Computed values

Task: estimate the r2SCAN+rVV10 result for triclinic Sc₅Sn₄O₈F₇ (P1).
Answer: mass density 4.55 g/cc, signed distance to the hull of all other phases (positive above) 104 meV/atom and E_coh 5.83 eV atom⁻¹

Q: What does r2SCANh give for orthorhombic AgPaTe₃ (Cmcm)?
A: The E_f is -0.76 eV atom⁻¹.

Q: What does DFT (PBE) give for the (112̄0) face of hexagonal BaAuSi (P6̄m2)?
A: The vacuum work function is 3.09 eV.

Task: estimate the r2SCAN+rVV10 result for Tl2GaAlTe4 (I-42m).
Answer: cell volume per atom 30.8 A^3/atom

Q: What does r2SCAN meta-GGA give for the (001) face of orthorhombic AuZr₃N₂ (Cmcm)?
A: The vacuum work function is 3.29 eV.

Q: What does r2SCAN meta-GGA give for HfO2: monoclinic HfO2 with 2 F and 1 Ti added, and 1 Hf and 1 O removed, structure a39395?
A: The energy difference ΔE with respect to the starting configuration is -1.02 eV.

In experiments on BN (R3m), the optical gap is 5.95 eV (3-layer polytype, 8 K, micro-photoluminescence).
Task: estimate the r2SCAN+D4 result for r-BN (R3m).
Answer: calculated VBM–CBM gap 4.69 eV

Task: estimate the r2SCAN+rVV10 result for the (11-23) surface of LiBi3O6 (R3) (remark: may be polar).
Answer: surface energy γ 0.77 J/m2

Experimentally, Cu3Sb (phase not stated) has a formation enthalpy of -2.5 kcal/mol (298 K).
Q: What does r2SCAN meta-GGA give for ε-Cu₃Sb?
A: The E_f is 0.10 eV atom⁻¹.

Task: estimate the r2SCAN meta-GGA result for Si: silicon with 2 N and 1 H added, in charge state +1, structure fbf200.
Answer: energy difference ΔE with respect to the starting configuration -1.86 eV

Task: estimate the r2SCAN+rVV10 result for orthorhombic BaSc₂Sb (Cmcm) (remark: the magnetic order is undecided).
Answer: net magnetic moment μ 0.20 Bohr magnetons per atom

Task: estimate the DFT (PBE) result for hexagonal ZrMoP (P6̄2m).
Answer: E_f -1.01 eV atom⁻¹

Task: estimate the PBE activation and segregation energies in a Korhonen-type stress, solute and void model result for Cu_(1−x)Zr_x (x = 0.15%) with 100 nm crystallites and Σ5(310) grain boundaries.
Answer: common logarithm of the failure time tf in hours 6.38

Task: estimate the r2SCAN+rVV10 result for triclinic Li₄Re₄O₇SeF₁₆ (P1).
Answer: mass density 5.18 g/cc, signed distance to the hull of all other phases (positive above) 27 meV/atom and E_coh 4.67 eV atom⁻¹

In the lab, GdPt2 (Fd-3m) shows a volume of 18.54 Å³/atom (diffraction).
Q: What does r2SCAN meta-GGA give for C15 GdPt₂?
A: The cell volume per atom is 18.9 A^3/atom.

Q: What does HSE06 hybrid DFT give for triclinic AgSnF₇ (P1̄)?
A: The calculated minimum direct energy gap is 3.21 eV.

Q: What does DFT (PBE) give for rhombohedral Zr₂Mo₃Re (R3̄m)?
A: The E_f is -0.21 eV atom⁻¹.

Task: estimate the r2SCAN meta-GGA result for orthorhombic SrCu₅ (Cmcm).
Answer: signed distance to the hull of all other phases (positive above) 40 meV/atom and Fermi-level density of states 0.33 per eV per atom

Task: estimate the rev-vdW-DF2 result for the (101̄3) face of 2H-PbI₂ (P3̄m1).
Answer: surface energy γ 0.20 J/m2

Task: estimate the r2SCAN+rVV10 result for orthorhombic ordered CsSe₀.₅S₀.₅ (Pmc2₁).
Answer: net magnetic moment μ 0.00 Bohr magnetons per atom

Task: estimate the RPBE result for the (001) face of tetragonal Ni₂OsIr₂Pt (P4/mmm).
Answer: N adsorption energy (RPBE) -0.29 eV, O adsorption energy (RPBE) 0.31 eV and RPBE adsorption energy of N relative to that of O -0.60 eV

Q: What does r2SCAN+rVV10 give for orthorhombic YSeCl (Pmmn)?
A: The cell volume per atom is 28.5 A^3/atom.

Task: estimate the r2SCAN meta-GGA result for Mg2PN3 (Cmc21).
Answer: E_f -1.10 eV atom⁻¹

Q: What does r2SCAN meta-GGA give for orthorhombic BaCl₂·H₂O (Pnma)?
A: The cell volume per atom is 18.9 A^3/atom.

Task: estimate the RPBE result for the (001) surface of Ba3Al2Si2 (Immm).
Answer: N adsorption energy (RPBE) -0.31 eV

Q: What does r2SCAN meta-GGA give for tetragonal RbNaAl₂Si₂ (P4/nmm)?
A: The cell volume per atom is 24.0 A^3/atom.

Q: What does r2SCAN+rVV10 give for Na2PbF6 (R-3)?
A: The electron density-of-states effective mass is 0.97 m_0, the effective electron mass mn* in the direction of lowest mass is 1.00 m_0, the largest principal value of the conduction-band effective mass tensor is 1.01 m_0, the energy of the next band above the CBM at the same k-point, relative to the CBM is 5.00 eV, the DOS effective mass md* for holes is 33.10 m_0 and the smallest principal effective mass of holes is 8.31 m_0.

Task: estimate the PET-MAD corrected by r2SCAN, by classical dynamics result for rhombohedral NaBaH₃ (R3̄c) (element: H, temperature: 600, vacancies: 0) (remark: an upper limit).
Answer: log₁₀ H tracer diffusivity (or upper bound) in the defect-free crystal at 600 K from MD with a DFT-corrected potential -8.12 cm²/s and log₁₀ H-ion conductivity (or upper bound) of the defect-free crystal at 600 K from MD with a DFT-corrected potential -2.91 S/cm

Experimentally, Li2CuO2 (Immm) has a density of 3.68 g/cm³ (single crystal, X-ray diffraction).
Q: What does r2SCAN meta-GGA give for orthorhombic Li₂CuO₂ (Immm)?
A: The mass density is 3.73 g/cc.

Task: estimate the HSE06 hybrid DFT result for trigonal SrSn₂S₃ (P3̄m1).
Answer: calculated minimum direct energy gap 0.99 eV

Task: estimate the r2SCAN meta-GGA result for hexagonal TiAs (P6₃/mmc).
Answer: mass density 5.90 g/cc, signed distance to the hull of all other phases (positive above) -156 meV/atom, E_coh 4.84 eV atom⁻¹ and Fermi-level density of states 0.47 per eV per atom

Task: estimate the DFT (PBE) result for the (001) face of tetragonal ScNb₄ (P4/nmm).
Answer: vacuum work function 2.86 eV